At the LDA level, the neutral point defect V(Ge) in a sheet of GeSe (simulation box of 36 atoms) shows a vacuum work function of 4.87 eV. At the LDA level, the (110) face of inverse Heusler Mn2CoSi (space group No. 216) (4.0-Å-thick slab) shows a vacuum work function of 3.96 eV. According to PBEsol, the (110) face of MnPtAs (space group No. 216) (4.2-Å-thick slab) has a vacuum work function of 4.51 eV. At the rVV10 level, a free-standing 2D crystal of PbSnSe2Te (space group No. 160) (2 monolayers) (remark: doubtful) shows a vacuum work function of 5.07 eV. According to PBE+D3(BJ), a free-standing 2D crystal of ordered ZrSe1.5Te0.5 (space group No. 8) (2 monolayers) has a vacuum work function of 5.03 eV. At the vdW-DF2 level, the (010) surface of WMo2 (space group C2/m) (8.9 Å film) shows a vacuum work function of 4.41 eV. According to MS2, the (10-10) surface of MnNiTe2 (space group P-3m1) (13.9 Å film) (remark: doubtful) has a vacuum work function of 4.81 eV. At the PBEsol level, a film with its surfaces parallel to the (110) planes of V2CB (t_film ≈ 8 Å, surface ∥ parent {100}_cubic) shows a vacuum work function of 4.59 eV. According to r2SCAN, the (001) face of FeB-type HfSi (7.8-Å-thick slab) has a vacuum work function of 4.08 eV. At the PBEsol level, the (11-20) surface of AuCd (space group R-3m) (6.0 Å film) shows a vacuum work function of 4.28 eV. At the PBEsol level, the (110) surface of Mo (space group Im-3m) (4.4 Å film) shows a vacuum work function of 4.47 eV. When it is measured, the work function is 4.95 eV ((110) face). According to HSEsol, a film with its surfaces parallel to the (10-10) planes of TiS (t ≈ 8 Å, outermost S atoms replaced with Te) (remark: doubtful: this k-mesh is coarse for a metal) has a vacuum work function of 4.05 eV.